| Compound | Symmetry | System | Method | Formation energy [eV per atom] | experimental value |
|---|---|---|---|---|---|
| Cu3Au-type Pt3In | - | - | DFT-r2SCAN | -0.43 | - |
| ZnGa7Te8 | R3m | - | DFT-r2SCAN | -0.41 | - |
| UPt3 | R-3m | - | DFT-r2SCAN | -0.88 | - |
| Nd3CuAl5 | P-6 | no spin | DFT-r2SCAN | -0.38 | - |
| TbRh2Si2 | I4/mmm | - | DFT-r2SCAN | -1.20 | - |
| cubic Laves phase ThRu2 | - | - | DFT-r2SCAN | -0.30 | formation enthalpy = -86.5 kJ/mol (give or take 0.017, by direct synthesis calorimetry) |
| YPuO4 | P4/mmm | - | DFT-r2SCAN | -3.48 | - |
| double perovskite Ba2MgTeO6 | - | - | r2SCAN+rVV10 | -2.61 | - |